## NbMoO5 [Amm2], pressurized to 2 GPa
GGA-PBE results
calculated Eg: 0.00 eV

## Cu2AuAg [Pmm2]
EAM (force field) results
lowest q = 0 optical phonon frequency ν_opt (minus sign if imaginary): 62.63 cm⁻¹

## ordered In0.5Al1.5O3 [R3]
PBE+D3 results
electron band mass: 0.36 m_0

## ZnGeN2 [R3m]
PBE+D3 results
average volume per atom: 11.8 Å3/atom
experimental value: ZnGeN2 (Pna21): volume 11.40 Å³/atom (diffraction)

## ScSbSe2Te [R3m]
PBE+D3(BJ) results
remark: without LO-TO splitting
highest-frequency Γ mode without LO–TO splitting: 255 cm⁻¹

## Ba3MgV2O9 [P-3m1]
r²SCAN results
net magnetic moment μ: 0.00 μ_B/atom

## ordered MoS0.5SeTe0.5 [P3m1]
PBE+D3(BJ) results
calculated Eg: 0.44 eV

## ordered HfSn0.5Ge0.5O4 [Cmmm], -0.5% equibiaxial strain in (001)
GGA-PBEsol results
cell parameter a: 6.611 Å
lattice constant b: 6.670 Å
length of lattice vector c: 6.265 Å
mass per unit volume: 8.130 g/cm^3
mean nearest-neighbour (NN) spacing: 1.973 Å
minimum first-shell distance around Sn: 2.026 Å

## Ti3Al3C5 [P63/mmc], +2% equibiaxial strain in (0001)
r²SCAN results
average volume per atom: 11.0 Å3/atom

## CoAuSi2 [Pmn21], [100] axis strained by -3.6%, remaining dimensions unchanged
SevenNet-0 (machine-learned potential) results
remark: doubtful: it relaxed to a cell whose proportions differ from the given one's by over 8%
ΔE vs. the undeformed cell: 8.435 meV per atom
uniaxial normal stress (compression negative): -5.715 GPa

## CoRh2CuAl8 [Cmmm], (100) plane strained biaxially by -3%, remaining dimensions unchanged
CHGNet 0.3.0 (machine-learned potential) results
ΔE vs. the undeformed cell: 23.01 meV per atom
mean in-plane stress (negative in compression): -8.490 GPa

## KLaSn2O6 [P4/mmm]
SevenNet-0+D3(BJ) (machine-learned potential) results
arithmetic mean of the Voigt and Reuss shear moduli: 75.32 GPa
Young's modulus E in the Hill approximation: 192.1 GPa
C11: 252.9 GPa
C12: 72.34 GPa
C13: 89.43 GPa
C33: 275.2 GPa

## MnAu [Pm-3m], on the lattice of MnZn
SevenNet-0 (machine-learned potential) results
Γ-point frequency of the computational cell's topmost phonon branch: 243.4 cm⁻¹

## Nb6CN2 [P-3m1]
MACE-MPA-0 (machine-learned potential) results
formation energy: -0.70 eV atom⁻¹

## PtGe (platinum monogermanide) [R-3m], keeping the SnGe lattice
GGA-PBE results
mean nearest-neighbour (NN) spacing: 2.405 Å
average of the 4 shortest interatomic distances from the Pt site: 2.622 Å

## WVS2Se2 [P3m1], +2.4% equibiaxial strain in (0001)
revTPSS results
D(E) averaged from about 0.2 eV below to about 0.2 eV above EF: 0.272 states/eV per atom
spin polarisation of the electronic states near the Fermi level: -57.86 %
max. atomic spin moment ms: 0.833 μ_B

## ordered TiSi0.5Ge0.5 [Pmmm], -0.5% equibiaxial strain in (001)
GGA-PBE results
longest center-to-vertex distance in the Ge coordination polyhedron: 2.931 Å
strain component in the direction normal to (001): 0.678 %

## ordered Ga0.75Al0.25As0.75Sb0.25 [Cm]
PET-OMat-S (machine-learned potential) results
average volume per atom: 25.2 Å3/atom

## zinc-blende Si0.5Ge0.5, pressurized to 6 GPa
HSE06@PBE results
calculated Eg: 0.96 eV
experimental value: Si0.5Ge0.5 (alloy, amorphous): optical gap 1.45 eV (film, hydrogenated a-Si,Ge:H, about 50 at.% Ge, glow discharge, Tauc plot)

## MnSe (manganese(II) selenide) [P63/mmc]
HSEsol results
remark: not the ground state
net magnetic moment μ: 2.45 μ_B/atom

## ordered W0.5Mo0.5SSe [P3m1], -1.5% equibiaxial strain in (0001)
GFN1-xTB (tight binding) results
ΔE vs. the undeformed cell: 5.026 meV per atom
mean in-plane stress (negative in compression): -3.054 GPa

## Li5VF8 [Cmmm]
PBE+U results
formation energy: -3.17 eV atom⁻¹

## ordered Sc0.25In0.25Al0.5N [P2/m]
PET-OMAD-S (machine-learned potential) results
remark: without LO-TO splitting
highest-frequency Γ mode without LO–TO splitting: 668 cm⁻¹

## ordered W0.5Mo0.5Se1.5Te0.5 [P3m1], +2% equibiaxial strain in (0001)
PBE+D3(BJ) results
cell parameter a: 3.394 Å
length of lattice vector c: 25.75 Å
mass per unit volume: 8.330 g/cm^3
mean nearest-neighbour (NN) spacing: 2.577 Å
minimum first-shell distance around Te: 2.704 Å
longest center-to-vertex distance in the Te coordination polyhedron: 2.712 Å

## Pb3Si2C [I-4m2]
r²SCAN results
average volume per atom: 26.0 Å3/atom

## MnZnSb2O7 [C2], under uniaxial strain of +1.6% in the [010] direction
HSEsol results
net magnetic moment μ: 0.45 μ_B/atom

## SnSi9 [R3m]
HSE06 results
calculated direct band gap: 1.052 eV

## LiZn2O3 [C2/c]
HSE06 results
calculated Eg: 0.00 eV

## CoFeN2 [P-4m2], +0.8% equibiaxial strain in (001)
GGA-PBEsol results
remark: without LO-TO splitting
highest-frequency Γ mode without LO–TO splitting: 674 cm⁻¹

## Ge2Si [I-4m2], (110) plane strained biaxially by +2%, remaining dimensions unchanged
PET-MAD-S 1.6 (machine-learned potential) results
remark: without LO-TO splitting
highest-frequency Γ mode without LO–TO splitting: 383 cm⁻¹

## Li2NiW2O8 [P-1]
PBE+U results
average volume per atom: 10.8 Å3/atom
experimental value: volume 10.34 Å³/atom (diffraction)

## ScInAlN3 [C2/m], -1.2% equibiaxial strain in (100)
LDA results
cell parameter a: 13.52 Å
lattice constant b: 3.105 Å
length of lattice vector c: 6.133 Å
mass per unit volume: 6.048 g/cm^3
mean nearest-neighbour (NN) spacing: 2.104 Å
minimum first-shell distance around N: 2.036 Å